{"formula": "RhCu2Al3(101) surface", "sg": "No. 123", "case": "11.4 Å film", "xc": "r2SCAN meta-GGA", "DOS near EF (about ±0.2 eV) [states/eV per atom]": 0.296}
{"formula": "TaRu5Si4", "sg": "P4/mmm", "case": "(101) surface, 8.6 Å film", "xc": "SG4", "remark": "doubtful", "DOS near EF (about ±0.2 eV) [states/eV per atom]": 0.488}
{"formula": "FeAl5(001) surface", "sg": "No. 51", "case": "20.8 Å film", "xc": "r2SCAN meta-GGA", "DOS near EF (about ±0.2 eV) [states/eV per atom]": 0.375}
{"formula": "IrNiSe4", "sg": "No. 12", "case": "2D sheet, 1 layer", "xc": "r2SCAN+D3(BJ)", "DOS near EF (about ±0.2 eV) [states/eV per atom]": 0.511}
{"formula": "BaCu8P4(100) surface", "sg": "No. 2", "case": "10.1 Å film", "xc": "DFT (PBEsol)", "DOS near EF (about ±0.2 eV) [states/eV per atom]": 0.364}
{"formula": "ZrNb4Mn5", "sg": "P4/mmm", "case": "(110) surface, 8.6 Å film", "xc": "MS-PBEl", "DOS near EF (about ±0.2 eV) [states/eV per atom]": 0.741, "spin polarization ratio near the Fermi energy [%]": -31.40, "largest atomic spin magnetic moment [μB]": 2.612}
{"formula": "MgRuNiGa", "sg": "No. 216", "xc": "r2SCAN meta-GGA", "DOS near EF (about ±0.2 eV) [states/eV per atom]": 0.376, "mean magnitude of the group velocity on the Fermi surface [10⁵ m/s]": 5.956}
{"formula": "YPt2GaGe", "sg": "No. 129", "xc": "r2SCAN+SOC", "DOS near EF (about ±0.2 eV) [states/eV per atom]": 0.535}
{"formula": "Pt2Pd2Sn", "case": "film, in (100) orientation,, about 9 Å thick ({100} on the underlying tetragonal axes), with Ni for the outermost Pd", "xc": "vdW-DF-C09", "DOS near EF (about ±0.2 eV) [states/eV per atom]": 0.968, "spin polarization ratio near the Fermi energy [%]": -31.59, "largest atomic spin magnetic moment [μB]": 0.500}
{"formula": "CeCu2In", "sg": "Fm-3m", "xc": "LDA+SOC", "DOS near EF (about ±0.2 eV) [states/eV per atom]": 1.474, "largest atomic spin magnetic moment [μB]": 0.030, "experimental value": "ordered moment = 0.4 μB (single crystal, for Ce, neutron scattering)"}
{"formula": "Ir4Zn5", "case": "(110) film, about 11 Å thick ({100} on the underlying cubic axes), with Cd for the outermost Zn", "xc": "HSE06 hybrid DFT", "DOS near EF (about ±0.2 eV) [states/eV per atom]": 0.579}
{"formula": "CaRuNiGa2(100) surface", "sg": "No. 119", "case": "8.3 Å film", "xc": "DFT (PBEsol)", "DOS near EF (about ±0.2 eV) [states/eV per atom]": 0.589}
{"formula": "half-Heusler ZrRuSb(110) surface", "case": "11.1 Å film", "xc": "HISS", "DOS near EF (about ±0.2 eV) [states/eV per atom]": 0.546}
{"formula": "SrPdNiSb2(100) surface", "sg": "No. 129", "case": "4.5 Å film", "xc": "DFT-LDA", "DOS near EF (about ±0.2 eV) [states/eV per atom]": 0.708}
{"formula": "ScMnRuSi2(100) surface", "sg": "No. 119", "case": "7.7 Å film", "xc": "r2SCAN+rVV10", "DOS near EF (about ±0.2 eV) [states/eV per atom]": 0.484, "spin polarization ratio near the Fermi energy [%]": 8.43, "largest atomic spin magnetic moment [μB]": 3.673}
{"formula": "BaRh2Zn", "sg": "No. 166", "xc": "r2SCAN meta-GGA", "DOS near EF (about ±0.2 eV) [states/eV per atom]": 0.590, "mean magnitude of the group velocity on the Fermi surface [10⁵ m/s]": 2.499}
{"formula": "Nb2Cu", "case": "(001) film, about 9 Å thick", "xc": "HISS", "DOS near EF (about ±0.2 eV) [states/eV per atom]": 0.715}
{"formula": "CaRhGeSi2", "sg": "I4mm", "case": "(100) surface, 6.2 Å film", "xc": "HSE06 hybrid DFT", "remark": "doubtful", "DOS near EF (about ±0.2 eV) [states/eV per atom]": 0.290}
{"formula": "In3Se2S2(110) surface", "sg": "No. 12", "case": "11.1 Å film", "xc": "HSE06 hybrid DFT", "DOS near EF (about ±0.2 eV) [states/eV per atom]": 0.227}
{"formula": "HfTi2CrC4(010) surface", "sg": "No. 12", "case": "7.7 Å film", "xc": "r2SCAN meta-GGA", "DOS near EF (about ±0.2 eV) [states/eV per atom]": 0.312, "spin polarization ratio near the Fermi energy [%]": 19.53, "largest atomic spin magnetic moment [μB]": 2.025}
{"formula": "Pt5Al", "sg": "No. 65", "xc": "BEEF-vdW", "DOS near EF (about ±0.2 eV) [states/eV per atom]": 0.855}
{"formula": "WO2(110) surface", "sg": "No. 225", "case": "5.2 Å film", "xc": "r2SCAN+rVV10", "DOS near EF (about ±0.2 eV) [states/eV per atom]": 0.985}
{"formula": "Sc3RhAl3Sn2", "case": "film, in (10-10) orientation,, about 12 Å thick (on the ordered crystal's own axes)", "xc": "DFT (PBEsol)", "DOS near EF (about ±0.2 eV) [states/eV per atom]": 0.548}
{"formula": "VW3N4", "sg": "No. 44", "xc": "HSE06 hybrid DFT", "DOS near EF (about ±0.2 eV) [states/eV per atom]": 0.422}
{"formula": "Fe3Si4(001) surface", "sg": "No. 12", "case": "8.9 Å film", "xc": "DFT (PBEsol)", "DOS near EF (about ±0.2 eV) [states/eV per atom]": 0.735, "spin polarization ratio near the Fermi energy [%]": -21.50, "largest atomic spin magnetic moment [μB]": 1.539}
{"formula": "Zr2TaSe6", "sg": "R-3", "case": "sheet, 1 layer", "xc": "vdW-DF2", "remark": "doubtful: the average over energy may be far from the value at the Fermi level itself, and can even change the other way", "DOS near EF (about ±0.2 eV) [states/eV per atom]": 0.569}
{"formula": "FePtCu2(110) surface", "sg": "No. 99", "case": "5.7 Å film", "xc": "r2SCAN meta-GGA", "DOS near EF (about ±0.2 eV) [states/eV per atom]": 0.598, "spin polarization ratio near the Fermi energy [%]": -42.26, "largest atomic spin magnetic moment [μB]": 3.263}
{"formula": "AgCuS6", "sg": "No. 12", "case": "2D sheet, 1 layer", "xc": "PBEsol+D3(BJ)", "DOS near EF (about ±0.2 eV) [states/eV per atom]": 0.354}
{"formula": "Rb2WBr6(111) surface", "sg": "No. 225", "case": "17.9 Å film", "xc": "optB88-vdW", "DOS near EF (about ±0.2 eV) [states/eV per atom]": 1.278}
{"formula": "HfTi2VO8(010) surface", "sg": "No. 71", "case": "9.8 Å film", "xc": "HISS", "remark": "doubtful: the run may have ended in a false, metastable or unconverged electronic or spin state", "DOS near EF (about ±0.2 eV) [states/eV per atom]": 0.139, "spin polarization ratio near the Fermi energy [%]": 100}
{"formula": "Rh3Cu(11-20) surface", "sg": "No. 166", "case": "4.0 Å film", "xc": "r2SCAN meta-GGA", "DOS near EF (about ±0.2 eV) [states/eV per atom]": 1.679}
{"formula": "Ti3VAl2N2", "sg": "P3m1", "case": "(11-20) surface, 7.3 Å film", "xc": "r2SCAN+D3(BJ)", "DOS near EF (about ±0.2 eV) [states/eV per atom]": 0.593}